Computed values

formula  space group  expt.  theory  remark  result
Pt2PdSn  P4/mmm, #123  -  r2SCAN meta-GGA  -  crystal density 15.79 g/cm^3; energy relative to the most stable decomposition products -5 meV/atom; E_coh 5.13 eV per atom; DOS(E_F) 0.20 per eV per atom
K2Na13  P4_2/mnm, #136  -  r2SCAN meta-GGA  -  magnetic moment per atom 0.0 Bohr magnetons per atom
Ba3Hf2O6(O2)  C2/m  -  HSE06 hybrid DFT  -  theoretical electronic band gap 5.0 eV
Mg13Mn17O48  P-1, #2  -  r2SCAN+U  -  B_0 141 GPa
anti-Ruddlesden-Popper Ca4P2O (001) surface  -  -  r2SCAN+rVV10  -  surface energy per unit area 0.8 J/m2
ThTaN3  Cmcm  -  r2SCAN meta-GGA  -  magnetic moment per atom 0.0 Bohr magnetons per atom
Li2Zr9C6O6  C2/m  -  r2SCAN meta-GGA  -  heat of formation -2.0 eV per atom
Li2Ca2SiTe  Pmc2_1, #26  -  G0W0 from r2SCAN (with r2SCAN's spin-orbit coupling added)  -  theoretical smallest direct gap from G0W0 with spin-orbit coupling 0.87 eV; theoretical E_g,dir − E_g (G0W0+SOC) 0.00 eV
YBiO3  R-3  -  r2SCAN meta-GGA  -  ε_∞ 4.25; lowest optical phonon frequency ω_opt(Γ) 102 cm-1; highest zone-centre vibrational frequency including the LO shift 655 cm-1
Zn2P (10-11) surface  P-3m1, #164  -  r2SCAN meta-GGA  -  r2SCAN energy change on adsorption of H2O without dissociation -0.52 eV
Cu2IrO5  C2/c, #15  -  r2SCAN meta-GGA  -  elastic shear modulus 59 GPa; Young modulus 157 GPa
Rb2K2Bi2Si2O7(CO3)2  C2, #5  -  r2SCAN meta-GGA  -  heat of formation -2.1 eV per atom
MgRuS2  P-3m1, #164  -  r2SCAN meta-GGA  -  heat of formation -0.9 eV per atom
Tl3TaSe4 (110) surface  I-43m, #217  -  r2SCAN+rVV10  may be polar  surface energy per unit area 0.6 J/m2
IrBiSb  P2_1/c, #14  -  r2SCAN+rVV10  -  cell volume per atom 23 Å³ per atom
Ca3WO6  R-3, #148  -  GGA-PBEsol  -  magnetic moment per atom 0.0 Bohr magnetons per atom
Pd3PtAs8  P2_1, #4  -  r2SCAN+rVV10  -  magnetic moment per atom 0.0 Bohr magnetons per atom
Bi2SiO5  Cmc2_1, #36  -  r2SCAN+rVV10  -  magnetic moment per atom 0.0 Bohr magnetons per atom
Sc2GeO5  Pnnm, #58  -  HSE06 hybrid DFT  -  theoretical smallest direct gap 6.06 eV; crystal density 3.52 g/cm^3; energy relative to the most stable decomposition products 27 meV/atom
MnAs2O4  C2, #5  -  r2SCAN+U  -  heat of formation -1.6 eV per atom
GaAlTe2  Cm  -  r2SCAN+rVV10  -  heat of formation -0.4 eV per atom
alpha-SnS  Pnma, #62  shear modulus = 23.1 GPa (at room temperature, from the speeds of sound, on a sintered polycrystal), Young's modulus = 39.6 GPa (ultrasonic pulse echo)  r2SCAN meta-GGA  -  elastic shear modulus 18 GPa; Young modulus 44 GPa
Ca3YSc8O16  Pm  -  r2SCAN meta-GGA  -  heat of formation -3.7 eV per atom
BaYSbS  P4/nmm  -  r2SCAN+rVV10  -  heat of formation -1.9 eV per atom